First-principles data

| Formula | Space group | Case | Functional | Remark | Result | experiment |
|---|---|---|---|---|---|---|
| GeSiO4 | P21 | under biaxial strain of +3% in the (001) plane, other dimensions fixed | PBEsol | - | average electron effective mass 0.56 m_0 | - |
| Ruddlesden–Popper LiLaTiO4 | - | (001)-plane biaxial strain: -1.5% | PET-OMAD-S (machine-learned potential) | doubtful: it relaxed to a cell whose proportions differ from the given one's by over 8% | total energy per atom referenced to zero strain 4.507 meV atom⁻¹; average in-plane stress (σ_xx + σ_yy)/2 (tensile > 0) -3.943 GPa | - |
| TiTaSi4 | Amm2 | (001)-plane biaxial strain: +1.5% | LDA | - | near-Fermi-level density of states (DOS, window half-width ≈ 0.2 eV) 0.422 states/eV per atom; total energy per atom referenced to zero strain 6.495 meV atom⁻¹; average in-plane stress (σ_xx + σ_yy)/2 (tensile > 0) 4.780 GPa | - |
| Ba2SnZrO6 | P4/mmm | - | SevenNet-l3i5 (machine-learned potential) | - | mean atomic volume 15.0 Å³ per atom | - |
| NbMoTiVSi4 | Pmm2 | (010)-plane biaxial strain: +2.4% | PET-MAD-S 1.6 (machine-learned potential) | - | mean atomic volume 14.8 Å³ per atom | - |
| W2SeTe3 | P3m1 | (0001)-plane biaxial strain: -2.4% | PBE+D3(BJ) | - | a 3.360 Å; c-axis length 13.64 Å; volumetric mass density 10.33 g/cm3; mean nearest-neighbor separation 2.652 Å; shortest W–neighbor distance in the first coordination shell 2.543 Å; longest W–neighbour distance in the first coordination sphere 2.714 Å | - |
| Sr2MoReO6 | Fm-3m | - | MACE-MPA-0 (machine-learned potential) | - | mean atomic volume 13.4 Å³ per atom | - |
| Ce2Cl3Br3 | Pm | uniaxial [010] strain of -3.6% | PBE | - | near-Fermi-level density of states (DOS, window half-width ≈ 0.2 eV) 1.453 states/eV per atom; degree of spin polarisation around E_F 100 %; maximum site-projected spin moment 0.986 Bohr magnetons; total energy per atom referenced to zero strain 2.508 meV atom⁻¹; σ_uniaxial (tensile > 0) -0.956 GPa | - |
| Ti5CN4 | C2/m | (001)-plane biaxial strain: -2% | MACE-MPA-0 (machine-learned potential) | - | total energy per atom referenced to zero strain 15.16 meV atom⁻¹; average in-plane stress (σ_xx + σ_yy)/2 (tensile > 0) -13.11 GPa | - |
| ZnSnO2 | P4mm | - | HSE06@PBE | - | computed band-gap energy 2.21 eV | - |
| MnFe2Ni9 | P-3m1 | uniaxial [1-100] strain of -0.75% | PBEsol | - | mean lateral strain ε_lat 0.209 % | - |
| CdHgZn6S8 | P3m1 | +6.75% [11-20]/[1-100] shear strain | Stillinger-Weber (force field) | - | total energy per atom referenced to zero strain 9.161 meV atom⁻¹; τ_shear 2.019 GPa | - |
| MnWSb2 | P-3m1 | - | LAK | - | net spin moment 0.41 μ_B/atom | - |
| NaAsSeTe | P3m1 | - | PBEsol | - | mean atomic volume 33.0 Å³ per atom | - |
| Zn4SSeTe2 | Pm | - | PBE | - | average electron effective mass 0.09 m_0 | - |
| L12 Pd3Fe | Pm-3m | - | PBE | doubtful | net spin moment 1.07 μ_B/atom | saturation moment per atom = 1 μB (Cu3Au type, approximate value) |
| GeC | Fm-3m | on the lattice of SiC | LDA | - | near-Fermi-level density of states (DOS, window half-width ≈ 0.2 eV) 0.256 states/eV per atom; mean carrier speed at the Fermi energy 6.573 10⁵ m/s | - |
| GaN | - | 7.5 GPa | SevenNet-0 (machine-learned potential) | without LO-TO splitting | highest Γ-point phonon frequency 653 cm-1 | GaN (P63mc) at ambient pressure: highest zone-centre phonon = 692 cm⁻¹ (300 K, inelastic x-ray scattering) |
| H2PbFe2As2O10 | C2/m | no spin | PBE | - | a 9.147 Å; unit cell dimension b 6.057 Å; c-axis length 7.631 Å; volumetric mass density 5.468 g/cm3; mean nearest-neighbor separation 1.616 Å | H2PbFe2As2O10 (C2/m): a = 9.066, b = 6.286, c = 7.564 Å (X-ray structure refinement, on the paper's own axes); H2PbFe2As2O10 (carminite, Cccm): density = 5.22 g/cm³ (natural mineral, minor P and S) |
| GeBi2S2Te2 | R3m | - | rev-vdW-DF2 | - | mean atomic volume 27.5 Å³ per atom | - |
| AlN | P63/mmc | starting prototype: NiAs | rSCAN | - | mean atomic volume 8.4 Å³ per atom | AlN (P63mc): volume = 10.43 Å³/atom (diffraction) |
| NbWSi4 | Amm2 | - | PET-OMat-S (machine-learned potential) | - | heat of formation -0.20 eV per atom | - |
| Hf2ZrC3 | I4/mmm | - | PBEsol | - | near-Fermi-level density of states (DOS, window half-width ≈ 0.2 eV) 0.139 states/eV per atom | - |
| Ta3W3N4 | P4mm | uniaxial [001] strain of +0.75% | r²SCAN | - | near-Fermi-level density of states (DOS, window half-width ≈ 0.2 eV) 0.258 states/eV per atom; total energy per atom referenced to zero strain 0.808 meV atom⁻¹; σ_uniaxial (tensile > 0) 3.177 GPa | - |
| Ga2SeS | P3m1 | - | PBE+D3(BJ) | - | average electron effective mass 0.17 m_0 | - |
| FeSi | P213 | on the lattice of RuSi | PBE | - | net spin moment 0.52 μ_B/atom | unstrained FeSi (phase not stated): saturation moment per atom = 0.1 μB (5 K, disordered alloy, per Fe atom, magnetisation measurements) |
| GaBP2 | R3m | under biaxial strain of +2% in the (0001) plane, other dimensions fixed | PBE | - | lowest Γ-point phonon frequency excluding acoustic modes (imaginary reported as negative) 130.6 cm-1 | - |
| AlB3N4 | Amm2 | 0.5 GPa | GFN1-xTB (tight binding) | doubtful: it relaxed to a cell whose proportions differ from the given one's by over 8% | average electron effective mass 1.28 m_0 | - |
| Y2Al5GaN8 | P4/mmm | constrained to the Y2Sc5GaN8 lattice | PBEsol | - | lowest Γ-point phonon frequency excluding acoustic modes (imaginary reported as negative) -249.1 cm-1 | - |
| TiAl | P4/nmm | ε = +3% along [110], all other strain components zero | PBEsol | - | near-Fermi-level density of states (DOS, window half-width ≈ 0.2 eV) 0.970 states/eV per atom; σ_uniaxial (tensile > 0) 4.267 GPa | - |
| AlNbO4 | P-4m2 | 10 GPa | PBE0@PBE | - | computed lowest direct bandgap 5.019 eV | - |
| CuAlTi2O6 | R3 | under biaxial strain of -2.25% in the (0001) plane, other dimensions fixed | PBEsol | without LO-TO splitting | highest Γ-point phonon frequency 752 cm-1 | - |